B20 RuGe (P2_13), Be_Ru defect, 25% Be doping; HSE06; calculated largest eigenvalue gap in the neighborhood of the Fermi level 0.381 eV; calculated energy gap between occupied and unoccupied states 0.381 eV [experiment: undoped RuGe (B20 cubic, P213): band gap 0.15 eV (ceramic, electrical resistivity)]
lead zirconium tin oxide Pb2ZrSnO6 (R3); PBEsol; me* 0.37 m_0
P1 Se3 Sn4 (100) (I4/mmm), 14.5 Å thick film; PBEsol; mean density of states in a window of roughly ±0.2 eV centred on EF 0.458 states/eV per atom
B1 Se1 Ta1 (R-3m); r2SCAN (remark: doubtful: it includes the strain energy of another functional's geometry); ΔHf -0.87 eV atom⁻¹